Relaxed structures from a DFT study of W on Be's site in BeO (P63mc)

They can include metastable forms and reference structures, such as a clean host or a free molecule. Learned potentials proposed many of the starting structures, and made any amorphous part.

A periodic cell (Be51O52W, charge +1, atomic moments summing to 0.9 μB), relaxed in r2SCAN with forces of up to 0.41 eV/Å left:
104
Lattice="6.7271 6.991 0 -2.6908 9.3213 0 4.0363 2.3303 8.741" pbc="T T T"
Be 1.408 3.983 0.029
Be 5.29 6.091 0.034
Be 0.013 6.21 0.004
Be 2.684 6.226 0.006
Be -1.282 8.459 0.029
Be 1.326 8.539 0.004
Be 3.889 8.551 0.029
Be 0.135 10.865 0.031
Be 2.73 10.885 0.011
Be 5.355 10.986 0.028
Be 1.334 13.17 0.011
Be 4.021 13.229 0.012
O 4.029 8.546 1.649
O 1.354 3.886 1.658
O 4.033 3.875 1.664
O 0.003 6.213 1.652
O 2.695 6.217 1.658
O 5.366 6.209 1.656
O -1.34 8.539 1.651
O 1.341 8.546 1.653
O 0.01 10.873 1.658
O 2.705 10.879 1.657
O 5.386 10.887 1.651
O 4.031 13.215 1.657
O 6.728 8.543 1.789
Be 2.694 3.103 2.201
Be 1.346 5.447 2.193
Be 4.023 5.427 2.204
Be 0.008 7.762 2.198
Be 2.681 7.767 2.198
Be 5.361 7.758 2.229
Be -1.332 10.082 2.218
Be 1.358 10.091 2.192
Be 4.044 10.102 2.195
Be 6.724 10.116 2.216
Be 2.692 12.43 2.196
Be 5.386 12.441 2.195
Be 4.037 14.761 2.192
O 1.345 5.444 3.829
O 0.002 7.766 3.839
O 2.689 7.771 3.836
O 8.08 7.757 3.85
O 1.35 10.093 3.828
O 4.042 10.096 3.832
O 6.723 10.109 3.849
O 5.386 12.432 3.833
O 4.04 14.762 3.827
O 2.695 3.107 3.86
O 4.034 5.426 3.859
O 5.371 7.763 3.853
O 2.686 12.431 3.857
Be 1.328 3.899 4.354
Be 4.036 3.881 4.368
Be 2.679 6.225 4.359
Be 5.394 6.216 4.365
Be 1.343 8.545 4.372
Be 4.032 8.544 4.377
Be 6.729 8.547 4.369
Be 0.003 10.853 4.354
Be 2.694 10.859 4.353
Be 5.377 10.881 4.373
Be 4.052 13.213 4.353
Be 6.73 13.209 4.371
Be 5.385 15.527 4.376
O 2.677 6.238 6.001
O 5.408 6.227 6.001
O 4.038 8.538 6.024
O 9.405 8.513 5.993
O 1.339 8.556 6.024
O 6.733 8.552 6.021
O 2.694 10.848 5.997
O 5.368 10.88 6.022
O 8.04 10.889 5.992
O 4.067 13.21 5.992
O 6.742 13.209 6.023
O 5.38 15.521 6.024
O 4.033 3.879 6.136
Be 9.294 10.028 6.442
Be 4.037 5.566 6.494
Be 8.054 7.738 6.549
Be 1.339 10.104 6.544
Be 6.697 10.102 6.548
Be 2.805 12.361 6.48
Be 8.08 12.435 6.544
Be 4.043 14.75 6.546
Be 2.678 7.795 6.554
Be 5.395 7.784 6.552
Be 4.043 10.079 6.553
Be 5.413 12.431 6.551
Be 6.73 14.759 6.555
O 4.061 5.766 8.136
O 9.086 9.915 8.115
O 2.996 12.286 8.13
O 6.712 5.406 8.215
O 8.028 7.695 8.21
O 2.657 7.832 8.21
O 5.411 7.809 8.207
O 4.052 10.056 8.206
O 6.662 10.101 8.206
O 5.466 12.43 8.211
O 8.123 12.415 8.213
O 6.733 14.762 8.214
O 8.055 17.143 8.215
W 3.977 3.83 8.432

A periodic cell (Be51O52W, charge +1, atomic moments summing to 2.7 μB), relaxed in r2SCAN with forces of up to 0.27 eV/Å left:
104
Lattice="6.7271 6.991 0 -2.6908 9.3213 0 4.0363 2.3303 8.741" pbc="T T T"
Be 1.433 3.974 0.022
Be 5.282 6.073 0.027
Be 0.017 6.218 0.001
Be 2.687 6.227 0.002
Be -1.296 8.489 0.014
Be 3.868 8.538 0.023
Be 1.312 8.551 0.004
Be 0.121 10.885 0.023
Be 2.737 10.883 0.008
Be 5.381 10.979 0.015
Be 1.344 13.16 0.01
Be 4.032 13.224 0.006
O -1.342 8.548 1.646
O 4.025 8.545 1.648
O 5.395 10.886 1.647
O 1.363 3.89 1.664
O 4.04 3.872 1.67
O 0.006 6.217 1.651
O 2.7 6.219 1.659
O 5.365 6.203 1.657
O 1.339 8.55 1.655
O 0.014 10.877 1.663
O 2.711 10.88 1.657
O 4.036 13.214 1.656
O 6.714 8.542 1.774
Be 2.697 3.103 2.201
Be 4.024 5.424 2.202
Be 1.35 5.45 2.19
Be 0.006 7.766 2.193
Be 2.677 7.767 2.197
Be 5.347 7.75 2.233
Be -1.321 10.085 2.216
Be 1.362 10.095 2.191
Be 4.048 10.103 2.191
Be 6.733 10.13 2.218
Be 2.698 12.429 2.194
Be 5.39 12.443 2.189
Be 4.04 14.762 2.187
O 1.347 5.445 3.83
O 0.003 7.768 3.836
O 2.691 7.77 3.836
O 8.078 7.759 3.843
O 1.353 10.094 3.829
O 4.042 10.098 3.832
O 6.724 10.109 3.845
O 5.387 12.432 3.83
O 4.042 14.762 3.823
O 2.696 3.108 3.868
O 4.036 5.421 3.868
O 5.369 7.762 3.852
O 2.684 12.434 3.865
Be 4.032 3.877 4.349
Be 1.326 3.901 4.355
Be 2.682 6.225 4.362
Be 5.4 6.215 4.364
Be 1.345 8.543 4.369
Be 4.033 8.546 4.378
Be 6.728 8.547 4.368
Be 0.003 10.848 4.354
Be 2.694 10.86 4.359
Be 5.375 10.883 4.372
Be 4.055 13.216 4.353
Be 6.731 13.21 4.368
Be 5.387 15.527 4.371
O 2.687 6.236 6.006
O 5.416 6.229 5.996
O 4.041 8.542 6.024
O 9.402 8.501 5.987
O 1.345 8.552 6.019
O 6.735 8.553 6.019
O 2.692 10.858 6.004
O 5.364 10.884 6.019
O 8.03 10.89 5.989
O 4.068 13.215 5.99
O 6.745 13.21 6.02
O 5.387 15.519 6.016
O 4.009 3.871 6.219
Be 4.058 5.578 6.502
Be 9.251 10.001 6.453
Be 1.34 10.095 6.542
Be 2.817 12.373 6.497
Be 8.081 12.436 6.542
Be 4.054 14.754 6.55
Be 8.051 7.728 6.553
Be 2.684 7.796 6.554
Be 5.399 7.789 6.557
Be 4.041 10.084 6.555
Be 6.685 10.103 6.552
Be 5.415 12.434 6.555
Be 6.736 14.758 6.554
O 4.118 5.765 8.138
O 9.005 9.853 8.102
O 2.997 12.334 8.137
O 6.739 5.418 8.209
O 8.021 7.669 8.21
O 2.671 7.825 8.207
O 5.417 7.818 8.208
O 4.038 10.07 8.204
O 6.632 10.108 8.204
O 5.467 12.438 8.212
O 8.132 12.411 8.207
O 6.746 14.756 8.213
O 8.055 17.125 8.206
W 3.9 3.817 8.474

A periodic cell (Be51O52W, charge +3, atomic moments summing to 1 μB), relaxed in r2SCAN with forces of up to 0.64 eV/Å left:
104
Lattice="6.7271 6.991 0 -2.6908 9.3213 0 4.0363 2.3303 8.741" pbc="T T T"
Be 0.014 6.214 0.009
Be 2.695 6.239 0.009
Be -1.305 8.391 0.049
Be 1.329 8.533 0.009
Be 3.879 8.575 0.049
Be 0.157 10.881 0.047
Be 2.704 10.882 0.009
Be 1.35 13.178 0.012
Be 4.014 13.222 0.007
Be 1.489 4.03 0.065
Be 5.322 6.061 0.053
Be 5.253 11.037 0.065
O 6.725 8.539 1.647
O 1.356 3.893 1.666
O 4.031 3.875 1.678
O 0.002 6.214 1.652
O 2.696 6.22 1.659
O 5.37 6.207 1.665
O -1.346 8.535 1.654
O 1.339 8.542 1.651
O 4.03 8.546 1.651
O 0.003 10.868 1.655
O 2.702 10.872 1.652
O 5.376 10.892 1.661
O 4.032 13.212 1.654
Be 2.686 3.093 2.195
Be 4.018 5.441 2.186
Be 1.345 5.469 2.203
Be 5.309 7.736 2.233
Be 0.013 7.755 2.208
Be 2.669 7.77 2.202
Be -1.281 10.049 2.231
Be 1.367 10.08 2.197
Be 4.032 10.101 2.213
Be 6.721 10.199 2.247
Be 2.711 12.416 2.174
Be 5.383 12.459 2.209
Be 4.038 14.75 2.207
O 1.342 5.44 3.833
O 0.001 7.765 3.843
O 2.691 7.772 3.835
O 5.381 7.768 3.832
O 8.072 7.762 3.832
O 1.346 10.091 3.829
O 4.04 10.093 3.838
O 6.726 10.1 3.834
O 5.385 12.428 3.84
O 4.042 14.758 3.836
O 2.692 3.102 3.859
O 4.036 5.43 3.874
O 2.691 12.424 3.856
Be 4.04 3.872 4.116
Be 2.657 6.238 4.344
Be 5.418 6.226 4.348
Be 1.327 3.903 4.359
Be 1.34 8.54 4.372
Be 4.03 8.546 4.379
Be 6.73 8.544 4.373
Be 0.005 10.841 4.357
Be 2.69 10.841 4.351
Be 5.37 10.88 4.38
Be 4.061 13.213 4.352
Be 6.725 13.21 4.375
Be 5.39 15.524 4.378
O 2.677 6.23 6.002
O 5.404 6.223 6.004
O 1.339 8.548 6.024
O 4.039 8.535 6.024
O 6.733 8.547 6.018
O 9.41 8.518 6.002
O 2.689 10.848 6
O 5.374 10.874 6.023
O 8.053 10.883 6.004
O 4.055 13.206 6.005
O 6.737 13.204 6.028
O 5.378 15.525 6.029
O 4.033 3.883 6.317
Be 4.038 5.541 6.293
Be 9.299 10.025 6.414
Be 2.806 12.353 6.419
Be 8.053 7.74 6.55
Be 2.68 7.798 6.547
Be 5.393 7.793 6.547
Be 1.34 10.081 6.54
Be 4.048 10.075 6.547
Be 6.699 10.095 6.545
Be 5.413 12.421 6.545
Be 8.066 12.437 6.536
Be 4.052 14.752 6.538
Be 6.729 14.756 6.552
O 6.7 5.405 8.22
O 4.046 5.735 8.225
O 8.043 7.717 8.217
O 2.662 7.825 8.208
O 5.412 7.806 8.207
O 9.224 9.956 8.171
O 4.048 10.068 8.204
O 6.696 10.103 8.203
O 2.877 12.296 8.168
O 5.432 12.422 8.207
O 8.121 12.415 8.214
O 6.725 14.753 8.217
O 8.056 17.114 8.216
W 4.022 3.955 8.456

A periodic cell (Be51O52W, charge -2), relaxed in r2SCAN with forces of up to 0.53 eV/Å left:
104
Lattice="6.7271 6.991 0 -2.6908 9.3213 0 4.0363 2.3303 8.741" pbc="T T T"
Be 1.431 3.978 0.031
Be 0.003 6.259 0.007
Be 2.722 6.266 0.027
Be 1.283 8.559 0.027
Be 5.451 10.826 0.045
Be 2.73 10.894 0.029
Be 1.38 13.228 0.042
Be 4.073 13.164 0.033
Be 5.468 6.168 0.116
Be 3.962 8.593 0.087
Be -1.658 8.781 0.075
Be 0.117 10.929 0.051
O 1.381 3.931 1.689
O 4.044 3.879 1.703
O 0.001 6.234 1.675
O 2.701 6.243 1.691
Be 5.419 7.788 1.689
O -1.366 8.561 1.708
O 1.314 8.564 1.691
O 3.926 8.591 1.744
O 0.046 10.899 1.702
O 2.713 10.901 1.687
O 5.395 10.894 1.696
O 4.055 13.199 1.697
O 5.358 6.106 1.773
O 6.831 8.617 1.808
Be 2.703 3.121 2.213
Be 4.026 5.437 2.249
Be 1.353 5.481 2.192
Be -0.024 7.795 2.188
Be 2.665 7.788 2.245
Be -1.335 10.115 2.225
Be 1.373 10.107 2.207
Be 4.05 10.107 2.24
Be 6.742 10.119 2.214
Be 2.708 12.441 2.22
Be 5.396 12.438 2.211
Be 4.036 14.764 2.251
O 1.347 5.49 3.829
O 1.38 10.101 3.842
O 2.693 3.123 3.868
O 4.027 5.45 3.89
O 0.002 7.79 3.861
O 2.688 7.78 3.885
O 8.085 7.768 3.866
O 4.047 10.126 3.884
O 6.716 10.134 3.856
O 2.701 12.446 3.873
O 5.393 12.45 3.867
O 4.056 14.768 3.887
O 5.386 7.791 3.968
Be 1.302 3.94 4.319
Be 0.014 10.839 4.335
Be 4.053 3.912 4.387
Be 2.695 6.24 4.402
Be 5.401 6.275 4.384
Be 4.073 8.546 4.401
Be 1.357 8.552 4.402
Be 6.71 8.555 4.373
Be 2.706 10.885 4.411
Be 5.385 10.895 4.413
Be 4.053 13.23 4.405
Be 6.73 13.238 4.389
Be 5.391 15.557 4.409
O 7.996 10.968 5.896
O 6.747 17.8 5.921
O 4.034 3.914 6.035
O 2.7 6.242 6.038
O 5.429 6.243 6.041
O 1.359 8.545 6.037
O 2.696 10.887 6.045
O 4.066 13.235 6.03
O 6.733 13.242 6.033
O 4.041 8.565 6.073
O 6.768 8.592 6.068
O 5.374 10.907 6.057
O 5.401 15.553 6.058
Be 2.577 3.066 6.25
Be 4.079 5.53 6.576
Be 2.705 7.788 6.606
Be 5.415 7.811 6.581
Be 8.099 7.794 6.606
Be 1.349 10.106 6.585
Be 4.032 10.114 6.634
Be 6.728 10.141 6.598
Be 2.75 12.425 6.611
Be 5.4 12.454 6.596
Be 8.08 12.456 6.559
Be 4.06 14.783 6.592
Be 6.743 14.78 6.591
O 8.89 9.904 7.712
O 6.788 5.479 8.243
O 4.175 5.715 8.17
O 2.706 7.761 8.243
O 5.441 7.843 8.236
O 4.044 10.091 8.23
O 3.013 12.458 8.189
O 5.463 12.461 8.241
O 8.07 12.469 8.2
O 6.743 14.755 8.242
O 8.057 16.952 8.199
O 8.085 7.745 8.268
O 6.652 10.151 8.263
W 3.664 3.654 8.458

A periodic cell (Be51O52W, charge -3, atomic moments summing to 0.8 μB), relaxed in r2SCAN with forces of up to 0.39 eV/Å left:
104
Lattice="6.7271 6.991 0 -2.6908 9.3213 0 4.0363 2.3303 8.741" pbc="T T T"
Be 5.712 6.523 0.164
Be -1.639 8.838 0.169
W 0.012 1.558 0.394
O 1.343 3.89 1.641
O 4.008 3.853 1.643
O 0.015 6.181 1.649
O 2.682 6.21 1.644
O 2.7 10.872 1.646
O 1.337 8.525 1.65
O 3.946 8.55 1.695
O 0.066 10.857 1.666
O 5.342 10.948 1.696
O 4.011 13.2 1.653
O 5.321 6.11 1.753
O -1.294 8.39 1.767
Be 5.328 7.734 2.125
Be -1.341 10.011 2.086
Be 2.675 3.071 2.166
Be 1.353 5.435 2.153
Be 3.999 5.397 2.174
Be 0.031 7.714 2.195
Be 2.663 7.76 2.181
Be 1.364 10.073 2.168
Be 4.038 10.093 2.188
Be 2.676 12.421 2.159
Be 5.364 12.467 2.179
Be 4.023 14.736 2.217
O 6.71 8.667 2.325
Be 6.681 10.227 2.288
O 2.671 3.092 3.821
O 4 5.411 3.836
O 1.348 5.457 3.808
O 2.672 7.768 3.838
O 1.365 10.075 3.812
O 4.047 10.101 3.84
O 2.684 12.421 3.813
O 5.373 12.463 3.831
O 4.028 14.754 3.849
O 0.028 7.74 3.861
O 5.293 7.722 3.901
O 8.136 7.699 3.892
O 6.71 10.251 3.943
Be 6.725 8.547 4.187
Be 4.02 3.873 4.34
Be 2.676 6.224 4.348
Be 0 10.831 4.35
Be 2.691 10.849 4.343
Be 4.039 13.223 4.345
Be 1.341 3.925 4.375
Be 5.367 6.21 4.358
Be 1.346 8.537 4.381
Be 4.024 8.536 4.389
Be 5.359 10.918 4.417
Be 6.73 13.204 4.376
Be 5.398 15.521 4.382
O 2.684 10.839 5.947
O 4.07 13.225 5.944
O 4.044 3.892 5.96
O 2.665 6.239 5.966
O 5.413 6.221 5.977
O 1.342 8.542 6.021
O 4.023 8.546 6.029
O 6.732 8.57 5.981
O 5.359 10.9 6.04
O 8.064 10.921 5.971
O 6.726 13.209 6.015
O 5.394 15.52 6.021
O 6.745 17.841 5.96
Be 2.67 3.089 6.435
Be 2.73 12.403 6.43
Be 4.041 5.484 6.471
Be 5.406 7.792 6.532
Be 8.076 12.441 6.546
Be 4.045 14.758 6.532
Be 2.688 7.775 6.578
Be 8.069 7.785 6.57
Be 1.342 10.109 6.569
Be 4.021 10.106 6.613
Be 6.735 10.103 6.55
Be 5.376 12.437 6.574
Be 6.727 14.765 6.565
O 9.228 10.017 7.936
O 2.942 12.316 7.921
O 4.043 5.732 7.997
O 6.734 5.428 8.168
O 7.994 7.714 8.167
O 2.663 7.803 8.214
O 5.408 7.802 8.187
O 4.113 10.049 8.194
O 6.736 10.123 8.197
O 5.429 12.439 8.206
O 8.066 12.467 8.173
O 6.724 14.763 8.205
O 8.07 17.068 8.181
Be 5.389 6.242 8.668
Be 4.041 8.569 8.714
Be 6.765 8.559 8.695
Be 5.376 10.855 8.713
Be 8.178 10.9 8.734
Be 3.992 13.189 8.704
Be 6.736 13.21 8.729
Be 9.437 13.175 8.739
Be 5.37 15.564 8.707
Be 8.067 15.573 8.731

A periodic cell (Be51O52W, charge -3, atomic moments summing to 0.9 μB), relaxed in r2SCAN with forces of up to 0.20 eV/Å left:
104
Lattice="6.7271 6.991 0 -2.6908 9.3213 0 4.0363 2.3303 8.741" pbc="T T T"
Be 5.499 6.221 0.019
Be 4.131 8.573 0.016
Be 0.118 10.838 0
Be 1.373 13.162 0.003
Be -1.727 8.749 0.069
Be 5.438 10.415 0.069
O 0.004 6.167 1.64
Be 5.435 7.754 1.645
O 1.385 3.873 1.656
O 5.34 6.066 1.729
O 2.699 6.18 1.657
O -1.363 8.496 1.68
O 1.319 8.502 1.655
O 3.931 8.523 1.725
O 0.046 10.831 1.661
O 2.713 10.842 1.656
O 5.39 10.823 1.688
O 1.35 13.137 1.669
O 4.044 13.146 1.656
O 6.85 8.569 1.822
Be -0.021 7.725 2.137
Be 5.39 12.372 2.143
Be 2.703 3.057 2.177
Be 1.356 5.422 2.154
Be 4.025 5.382 2.205
Be 2.675 7.725 2.196
Be -1.326 10.048 2.2
Be 1.379 10.042 2.163
Be 4.051 10.034 2.211
Be 6.746 10.07 2.201
Be 2.706 12.383 2.18
Be 4.019 14.713 2.196
O 2.702 3.058 3.835
O 1.35 5.423 3.797
O 0.005 7.726 3.818
O 2.69 7.715 3.847
O 8.1 7.702 3.841
O 1.384 10.036 3.801
O 6.731 10.085 3.844
O 2.701 12.384 3.842
O 5.394 12.388 3.819
O 4.055 14.707 3.84
O 4.03 5.378 3.864
O 5.398 7.732 3.944
O 4.051 10.064 3.856
Be 1.323 3.877 4.31
Be 5.405 6.213 4.346
Be 6.721 8.497 4.347
Be 0.023 10.779 4.309
Be 6.729 13.175 4.346
Be 4.052 3.842 4.377
Be 2.699 6.179 4.37
Be 1.36 8.483 4.361
Be 4.079 8.48 4.368
Be 2.711 10.817 4.372
Be 5.391 10.837 4.383
Be 4.06 13.169 4.357
Be 5.393 15.49 4.371
O 8.029 10.901 5.889
O 6.762 17.735 5.887
O 4.04 3.826 6.048
O 2.703 6.181 5.995
O 5.442 6.18 5.994
O 1.357 8.474 5.987
O 4.054 8.497 6.027
O 6.778 8.536 6.028
O 2.705 10.809 5.996
O 5.389 10.849 6.02
O 4.079 13.177 5.978
O 6.731 13.184 5.98
O 5.402 15.492 6.016
Be 2.574 2.984 6.297
Be 1.361 10.024 6.539
Be 8.082 12.408 6.532
Be 4.078 5.489 6.553
Be 2.712 7.727 6.599
Be 8.101 7.732 6.587
Be 5.425 7.752 6.552
Be 4.05 10.041 6.609
Be 6.749 10.085 6.59
Be 2.788 12.341 6.556
Be 5.412 12.392 6.562
Be 4.063 14.719 6.555
Be 6.743 14.719 6.555
O 8.928 9.758 7.743
O 4.193 5.747 8.105
O 3.073 12.312 8.105
O 7.997 12.457 8.131
O 8.05 16.915 8.139
O 6.777 5.393 8.206
O 8.045 7.644 8.221
O 2.699 7.777 8.185
O 5.462 7.792 8.2
O 4.104 10.007 8.184
O 6.677 10.095 8.224
O 5.469 12.406 8.203
O 6.728 14.709 8.201
W 3.759 3.673 8.473
Be 5.475 6.273 8.732
Be 4.03 8.514 8.693
Be 6.775 8.551 8.719
Be 5.352 10.819 8.721
Be 6.755 13.181 8.73
Be 8.115 15.448 8.715

A periodic cell (Be51O52W, charge -4), relaxed in r2SCAN with forces of up to 0.46 eV/Å left:
104
Lattice="6.7271 6.991 0 -2.6908 9.3213 0 4.0363 2.3303 8.741" pbc="T T T"
Be 5.331 6.099 0.019
Be 4.4 8.76 0.049
Be 5.314 10.665 0.021
Be -0.136 10.91 0.045
Be 2.581 10.888 0.025
Be 1.394 13.185 0.034
Be 0.025 3.152 1.557
O -1.345 8.535 1.634
O 4.034 13.207 1.645
O 4.063 3.893 1.712
O -0.002 6.21 1.666
O 2.703 6.242 1.675
O 5.371 6.202 1.668
O 1.318 8.551 1.657
O 4 8.589 1.671
O -0.017 10.869 1.716
O 2.638 10.893 1.692
O 5.288 10.956 1.737
O 1.434 3.971 1.768
O 6.702 8.509 1.802
Be 2.689 7.798 2.141
Be 2.675 3.121 2.221
Be 4.032 5.444 2.208
Be 1.354 5.456 2.211
Be -0.011 7.766 2.181
Be 5.352 7.829 2.175
Be -1.38 10.114 2.207
Be 1.313 10.098 2.195
Be 4.028 10.127 2.212
Be 2.691 12.434 2.209
Be 5.375 12.434 2.213
Be 4.043 14.756 2.154
O 0 7.771 3.83
O 2.677 7.793 3.815
O 5.332 7.843 3.766
O 1.325 10.092 3.845
O 4.072 14.733 3.751
O 2.678 3.103 3.871
O 4.035 5.443 3.869
O 1.331 5.477 3.855
O 8.052 7.764 3.857
O 4.011 10.114 3.857
O 2.682 12.427 3.853
O 5.377 12.453 3.86
O 6.707 10.134 3.971
Be 2.676 6.246 4.343
Be 5.457 6.297 4.275
Be 1.286 3.892 4.376
Be 4.013 3.871 4.409
Be 1.334 8.542 4.375
Be 4.032 8.556 4.361
Be 6.707 8.607 4.383
Be -0.032 10.863 4.385
Be 2.678 10.86 4.37
Be 5.398 10.878 4.385
Be 4.035 13.23 4.371
Be 6.71 13.221 4.397
Be 5.357 15.546 4.425
O 5.833 6.551 5.675
O 2.595 6.294 5.941
O 3.96 3.721 6.028
O 1.369 8.539 6.017
O 4.056 8.536 6.008
O 9.405 8.494 6.003
O 2.676 10.808 5.986
O 8.044 10.923 6.035
O 4 13.216 5.981
O 6.682 13.215 6.026
O 5.506 15.544 6.011
O 6.791 8.654 6.063
O 5.328 10.91 6.054
Be 5.471 7.783 6.52
Be 2.727 12.352 6.516
Be 6.438 5.443 6.63
Be 8.059 7.721 6.559
Be 2.707 7.779 6.57
Be 9.295 10.027 6.577
Be 1.325 10.076 6.554
Be 4.038 10.071 6.574
Be 6.71 10.143 6.617
Be 8.017 12.44 6.616
Be 5.327 12.461 6.601
Be 6.724 14.76 6.577
Be 3.602 5.383 6.65
O 4.967 5.469 7.253
O 2.924 12.171 8.077
O 2.705 7.72 8.193
O 5.409 7.727 8.206
O 8.037 7.679 8.226
O 9.153 9.791 8.152
O 4.032 9.983 8.212
O 6.609 10.057 8.204
O 5.347 12.418 8.235
O 7.848 12.509 8.203
O 6.763 14.768 8.233
O 8.07 17.029 8.204
O 4.245 14.722 8.275
W 3.972 4.225 8.427
Be 5.427 6.042 8.71
Be 4.068 8.44 8.728
Be 6.711 8.551 8.721
Be 2.717 10.791 8.72
Be 5.37 10.858 8.718
Be 8.113 15.474 8.735

A periodic cell (Be51O52W, charge -4, atomic moments summing to 1.8 μB), relaxed in r2SCAN with forces of up to 0.26 eV/Å left:
104
Lattice="6.7271 6.991 0 -2.6908 9.3213 0 4.0363 2.3303 8.741" pbc="T T T"
Be 5.32 6.136 0.003
Be -0.023 10.854 0.008
Be 2.598 10.892 0.019
Be 1.375 13.189 0.018
Be 4.406 8.788 0.098
Be 5.298 10.695 0.082
O -1.339 8.542 1.639
O 4.03 13.231 1.638
O 4.056 3.897 1.687
O 1.42 3.977 1.746
O -0.005 6.216 1.663
O 2.694 6.246 1.658
O 5.367 6.217 1.654
O 1.318 8.55 1.658
O 3.989 8.585 1.705
Be 6.692 10.182 1.699
O -0.02 10.856 1.683
O 2.633 10.89 1.677
O 5.245 10.989 1.781
O 6.726 8.503 1.929
Be 2.66 3.114 2.186
Be 1.355 5.46 2.209
Be 4.028 5.454 2.186
Be -0.008 7.767 2.184
Be 2.681 7.792 2.157
Be 5.353 7.824 2.211
Be -1.36 10.096 2.249
Be 1.313 10.099 2.194
Be 4.002 10.126 2.239
Be 2.694 12.437 2.179
Be 5.363 12.468 2.227
Be 4.038 14.777 2.154
O 2.664 3.086 3.813
O 4.039 5.45 3.823
O 0.006 7.772 3.831
O 2.673 7.782 3.83
O 5.32 7.831 3.803
O 1.334 10.091 3.841
O 2.711 12.419 3.799
O 4.07 14.745 3.754
O 1.34 5.473 3.85
O 8.081 7.751 3.887
O 4.006 10.11 3.874
O 5.379 12.469 3.865
O 6.703 10.146 3.955
Be 4.022 3.857 4.291
Be 5.448 6.286 4.294
Be 1.299 3.886 4.367
Be 2.691 6.228 4.357
Be 1.339 8.538 4.387
Be 4.023 8.551 4.38
Be 6.714 8.606 4.366
Be -0.017 10.873 4.4
Be 2.678 10.87 4.372
Be 5.393 10.887 4.385
Be 4.034 13.239 4.365
Be 6.723 13.222 4.395
Be 5.367 15.54 4.44
O 5.81 6.524 5.706
O 4 3.707 5.827
O 2.634 6.233 5.96
O 1.385 8.523 6.029
O 4.051 8.533 6.02
O 6.787 8.646 6.042
O 2.685 10.819 5.988
O 5.334 10.909 6.046
O 8.045 10.918 6.02
O 4.01 13.219 5.975
O 6.695 13.219 6.022
O 5.51 15.552 6.019
O 6.734 17.829 6.014
Be 8.072 7.738 6.549
Be 5.466 7.784 6.505
Be 2.692 12.39 6.493
Be 3.62 5.149 6.592
Be 6.382 5.409 6.649
Be 2.727 7.727 6.576
Be 1.335 10.08 6.55
Be 4.035 10.075 6.569
Be 6.723 10.133 6.609
Be 9.364 10.105 6.592
Be 8.039 12.43 6.611
Be 5.339 12.459 6.571
Be 6.728 14.765 6.573
O 4.914 5.374 7.278
O 9.13 9.842 8.143
O 2.917 12.204 8.071
O 2.697 7.715 8.207
O 5.39 7.728 8.195
O 8.035 7.691 8.221
O 4.022 9.998 8.212
O 6.594 10.048 8.195
O 5.362 12.412 8.22
O 7.859 12.505 8.204
O 6.753 14.771 8.23
O 8.066 17.051 8.204
O 4.208 14.712 8.288
W 3.989 4.234 8.602
Be 5.375 6.123 8.668
Be 4.05 8.454 8.728
Be 6.709 8.555 8.711
Be 2.713 10.812 8.719
Be 5.371 10.844 8.719
Be 8.102 15.492 8.732

A periodic cell (Be51O52W, charge -3, atomic moments summing to 0.9 μB), relaxed in r2SCAN with forces of up to 0.30 eV/Å left:
104
Lattice="6.7271 6.991 0 -2.6908 9.3213 0 4.0363 2.3303 8.741" pbc="T T T"
Be 5.326 6.133 0.026
Be 3.985 8.557 0.012
Be 5.3 10.719 0.015
Be 0.002 10.871 0.037
Be 2.627 10.889 0.031
Be 1.405 13.185 0.045
Be 4.071 13.166 0.002
Be 0.016 3.133 1.558
O -1.342 8.539 1.637
O 4.038 13.209 1.649
O 4.065 3.893 1.711
O 1.428 3.959 1.733
O -0.003 6.208 1.662
O 2.699 6.237 1.671
O 5.365 6.201 1.665
O 1.317 8.549 1.663
O 3.984 8.57 1.656
O -0.019 10.865 1.701
O 2.644 10.89 1.69
O 5.284 10.938 1.718
O 6.681 8.507 1.785
Be 2.676 3.116 2.212
Be 1.347 5.446 2.208
Be 4.032 5.437 2.211
Be -0.016 7.763 2.192
Be 2.673 7.786 2.179
Be 5.346 7.81 2.175
Be -1.389 10.113 2.205
Be 1.312 10.101 2.206
Be 4.022 10.117 2.211
Be 2.694 12.435 2.211
Be 5.378 12.427 2.21
Be 4.045 14.76 2.158
O 1.334 5.468 3.849
O -0.001 7.773 3.838
O 2.673 7.792 3.824
O 5.328 7.844 3.763
O 1.326 10.095 3.849
O 4.069 14.738 3.754
O 2.677 3.103 3.862
O 4.033 5.444 3.861
O 8.05 7.763 3.859
O 4.011 10.114 3.855
O 2.688 12.43 3.851
O 5.378 12.448 3.855
O 6.708 10.131 3.974
Be 2.675 6.241 4.341
Be 5.449 6.296 4.273
Be 1.29 3.887 4.367
Be 4.017 3.87 4.387
Be 1.33 8.546 4.385
Be 4.032 8.559 4.364
Be 6.704 8.604 4.374
Be -0.034 10.868 4.386
Be 2.68 10.867 4.374
Be 5.398 10.877 4.375
Be 4.041 13.233 4.367
Be 6.715 13.217 4.393
Be 5.353 15.542 4.423
O 5.795 6.549 5.68
O 2.605 6.286 5.942
O 3.972 3.736 6.016
O 1.363 8.548 6.029
O 4.047 8.544 6.011
O 9.403 8.505 6.017
O 2.686 10.827 5.997
O 8.043 10.922 6.037
O 4.023 13.222 5.981
O 6.7 13.219 6.031
O 5.47 15.537 6.029
O 6.784 8.652 6.068
O 5.339 10.907 6.059
Be 5.458 7.79 6.511
Be 2.753 12.372 6.515
Be 3.645 5.364 6.598
Be 6.484 5.46 6.615
Be 8.057 7.729 6.564
Be 2.707 7.777 6.564
Be 9.294 10.043 6.57
Be 1.331 10.091 6.558
Be 4.037 10.076 6.569
Be 6.705 10.143 6.577
Be 8.037 12.439 6.611
Be 5.349 12.463 6.583
Be 6.722 14.766 6.576
O 4.985 5.451 7.291
O 2.971 12.218 8.098
O 2.699 7.724 8.196
O 5.408 7.749 8.201
O 8.046 7.691 8.232
O 9.111 9.867 8.187
O 4.044 10 8.214
O 6.648 10.091 8.23
O 5.395 12.411 8.232
O 7.891 12.441 8.228
O 6.777 14.762 8.233
O 8.073 17.069 8.211
O 4.253 14.708 8.307
W 3.991 4.196 8.395
Be 5.452 6.071 8.702
Be 4.062 8.453 8.733
Be 6.713 8.523 8.737
Be 2.729 10.818 8.731
Be 5.349 10.862 8.738
